| compound | symmetry | case | functional | calculated energy gap [eV] | experimental value |
|---|---|---|---|---|---|
| Cs2ClBr | P4/mmm | - | HSE06 hybrid DFT | 5.90 | - |
| Ge2SiC | P-6m2 | - | HSE03 | 0.00 | - |
| cubic caesium germanium chloride | - | - | GW (G₀W₀@PBE) | 1.53 | - |
| Ni6Co3Fe2Mn | Pmm2 | - | GGA-PBE | 0.00 | - |
| AlGa5N6 | Cm | +2.4% biaxial strain parallel to (010) | HSE06@PBE | 2.91 | - |
| AlBN2 | C2/m | - | HSE06@PBE | 4.29 | - |
| W4S7Se | Pm | -2.4% biaxial strain parallel to (001) | PBE+D3(BJ) | 0.92 | - |
| alpha-SnBaP2O8 | - | [001] axis strained uniaxially by +0.8% | HSE06@PBE | 5.85 | unstrained SnBaP2O8 (C2/m): optical gap 3.65 eV (UV absorption edge, UV-Vis absorption) |
| strontium nickel molybdate | I4/m | [100] axis strained uniaxially by +3% | GGA-PBEsol | 0.39 | Sr2NiMoO6 (I4/m): band gap 2.1 eV (nanostructure, optical absorption) |
| TiGeO4 | Cmmm | - | vdW-DF-cx | 1.10 | - |
| copper antimony disulfide | R3m | - | TPSS | 0.00 | CuSbS2 (Pnma): optical gap 1.5 eV (surface oxidised to antimony oxide, optical measurements) |
| Sn4InCuAu2 | P2/m | [100] axis strained uniaxially by +0.75% | WC | 0.00 | - |